Benchmark for Ag2GeS3 (Cmc21)

Direct gap: experiment: 2.13 eV (smallest direct gap, powder, UV-vis diffuse reflectance) | calculated: an optimally tuned hybrid with spin-orbit coupling, on the r²SCAN structure 2.06 eV; DFT-PBEsol 0.57 eV; mBJ 1.59 eV; DFT (LDA) 0.57 eV; mTASK, on the r²SCAN structure 1.80 eV; DD-RSH-CAM with spin-orbit coupling, on the r²SCAN structure 2.21 eV; r²SCAN0, on the r²SCAN structure 2.70 eV; LC-ωPBE, on the r²SCAN structure 6.63 eV; revPBE 0.61 eV; HISS, on the r²SCAN structure 2.30 eV; hybrid DFT (HSE06) 1.83 eV; DFT (r2SCAN) 1.13 eV; LC-ωPBE 6.97 eV; PBE0 2.52 eV
Formation energy: experiment: -198 kJ/mol, or -0.342 eV/atom (formation enthalpy, 298 K, EMF) | calculated: PBE0 -0.32 eV/atom; PET-OMAD-S (machine-learned potential) -0.236 eV/atom; OFR2 -0.24 eV/atom; DFT (r2SCAN) -0.296 eV/atom; DFT (LDA) -0.23 eV/atom; vdW-DF2 -0.336 eV/atom; r²SCAN0 -0.368 eV/atom; r²SCAN+D4 -0.295 eV/atom; hybrid DFT (HSE06) -0.313 eV/atom; r²SCAN+SOC -0.314 eV/atom; optB86b-vdW -0.218 eV/atom; DFT-PBE -0.229 eV/atom; r²SCAN+D3 -0.284 eV/atom; DFT-PBEsol -0.237 eV/atom
Density: experiment: 4.82 g/cm³ (orthorhombic, experimental); 4.828 g/cm³ (orthorhombic, calculated from lattice parameters, X-ray) | calculated: HSE06+D3 4.94 g/cm³; r²SCANh 4.76 g/cm³; DFT-PBE 4.629 g/cm³; r²SCAN+rVV10 4.85 g/cm³; hybrid DFT (HSE06) 4.69 g/cm³; DFT (r2SCAN) 4.76 g/cm³; DFT-PBEsol 4.932 g/cm³; HSEsol 4.91 g/cm³